First-principles data

We ran r2SCAN on Br substituting for S in Cd4TeS3 (P-43m) (1 in 12) and found that its a is 6.101 Å, its avg. dopant–NN distance (4 neighbors) is 2.923 Å and its change in cell volume per atom is 2.477 %.
When the Ti_Ta defect in ZrTaNb2N4 (P3m1) (on 1 of 4 sublattice sites) is calculated with PBEsol, the a is 2.995 Å, the lattice constant c is 10.98 Å, the avg. dopant–NN distance (6 neighbors) is 2.181 Å and the change in cell volume per atom is -0.575 %.
We ran r2SCAN on Th3Al2 (P4/mbm) and found that its a is 8.595 Å and its lattice constant c is 3.731 Å. Measurements on it find a = 8.125, c = 4.217 Å (U3Si2 type).
We ran r2SCAN on Tl3GeF7 (P4/mbm) and found that its a is 7.949 Å, its lattice constant c is 5.941 Å, its theoretical density is 7.245 g/cc, its average distance from each atom to its closest neighbor is 2.178 Å and its mean separation ⟨d⟩ between germanium and its 6 closest neighbors is 1.809 Å.
We ran r2SCAN+D3(BJ) on the Bi_Te defect in W2Mo2Se7Te (Cm) (on 1 of 4 sublattice sites) and found that its a is 27.21 Å, its b-axis length is 3.314 Å, its lattice constant c is 5.769 Å, its avg. dopant–NN distance (3 neighbors) is 2.875 Å and its change in cell volume per atom is 0.212 %.
When the Cl_N defect (next to 5 Hf and 1 Zr) in Hf4ZrN5 (I4/m) (with 20% chlorine) is calculated with r2SCAN, the a is 7.438 Å, the lattice constant c is 4.634 Å, the avg. dopant–NN distance (6 neighbors) is 2.522 Å and the change in cell volume per atom is 10.49 %.
We ran PBEsol on W3Ag (Pm-3m) and found that its a is 3.971 Å, its theoretical density is 17.49 g/cc, its average distance from each atom to its closest neighbor is 2.808 Å and its minimum distance between any two atoms is 2.808 Å.
When the Y_Zr defect (site 2 of 2) in HfZr3O8 (P-4m2) (on 1 of 12 sublattice sites) is calculated with PBE, the a is 3.632 Å, the lattice constant c is 10.54 Å, the avg. dopant–NN distance (4 neighbors) is 2.256 Å and the change in cell volume per atom is 0.988 %.
When Y2In (P6_3/mmc) is calculated with PBEsol, the a is 5.317 Å, the lattice constant c is 6.642 Å, the theoretical density is 5.976 g/cc, the average distance from each atom to its closest neighbor is 3.154 Å and the minimum distance between any two atoms is 3.070 Å. Measurements on it find a = 5.36, c = 6.765 Å (powder).
We ran PBE on Sn3Si (Cm) and found that its a is 7.788 Å, its b-axis length is 4.493 Å, its lattice constant c is 7.817 Å, its theoretical density is 4.946 g/cc, its average distance from each atom to its closest neighbor is 2.694 Å and its mean separation ⟨d⟩ between tin and its 4 closest neighbors is 2.781 Å.
We ran PBE on VWMoSi6 (Fmm2) and found that its a is 4.526 Å, its b-axis length is 7.853 Å and its lattice constant c is 13.56 Å.
We ran PBEsol on AlP (I-4m2) (under -2% of biaxial strain in the (001) plane) and found that its a is 3.790 Å and its lattice constant c is 5.595 Å.
We ran PBEsol on MgCd3Te4 (R3m) and found that its a is 4.583 Å and its lattice constant c is 44.80 Å.
When the Cu_Sn defect in NaCl-type SnS (on 1 of 16 sublattice sites) is calculated with PBEsol, the a is 5.679 Å, the avg. dopant–NN distance (6 neighbors) is 2.667 Å and the change in cell volume per atom is -3.265 %.
When YNbO4 (I-4m2) is calculated with PBEsol, the a is 3.990 Å, the lattice constant c is 10.94 Å, the theoretical density is 4.687 g/cc, the average distance from each atom to its closest neighbor is 2.007 Å and the mean separation ⟨d⟩ between niobium and its 6 closest neighbors is 1.995 Å. In experiments on YNbO4 (C2/c), the density is 5.52 g/cm³.
When the N_O defect (site 3 of 3) in SiO2 (Ima2) (with 12.5% nitrogen) is calculated with PBEsol, the a is 10.07 Å, the lattice constant c is 5.138 Å, the avg. dopant–NN distance (2 neighbors) is 1.700 Å and the change in cell volume per atom is 1.506 %.